Computed values

Compound & Space group & experimental value & Functional & Calculated bandgap energy [eV] \\
\hline
In$_{2}$SnO$_{5}$ & P2$_{1}$/m & - & r2SCAN+rVV10 & 0.99 \\
MgCoS$_{2}$ & R3m & - & r2SCAN & 1.34 \\
PbYbSnTe$_{3}$ & P3m1 & - & HSE06 & 1.07 \\
YPtAuZn & F-43m & - & r2SCAN+rVV10 & 0.00 \\
monoclinic GeP & C2/m & band gap = 0.9 eV & r2SCAN & 1.09 \\
MgPdTe & F-43m & - & HSE06 & 0.00 \\
Zn$_{2}$CrN$_{3}$ & Cmc2$_{1}$ & - & r2SCAN & 0.00 \\
Cu2HfO3 & P-1 & - & r2SCAN & 0.44 \\